First-principles data

zinc-blende AlP(110) surface [F-43m], 15.5-Å-thick slab | GGA-PBEsol | calculated E<sub>g</sub> (direct) 1.583 eV; vs measured: bulk AlP (F-43m): smallest direct gap 3.62 eV (experimental value from Madelung's handbook)
wurtzite ZnO [P63mc], (10-10) surface, 5.6 Å film | HSE06@PBE | calculated E<sub>g</sub> (direct) 2.992 eV; vs measured: bulk ZnO (wurtzite, P63mc): band gap 3.2 eV